Calculated properties

GGA-PBEsol gives Sr2AlTaO6 (R-3) (remark: without LO-TO splitting) a highest phonon wavenumber at q = 0 (without LO–TO splitting) of 856 cm-1.
Experiment gives unstrained GaN (P63mc) a highest zone-centre phonon of 692 cm⁻¹ (300 K, inelastic x-ray scattering). GFN1-xTB (tight binding) predicts that wurtzite GaN (P63mc) (+1% biaxial strain in the (10-10) plane) (remark: without LO-TO splitting) has a highest phonon wavenumber at q = 0 (without LO–TO splitting) of 449 cm-1.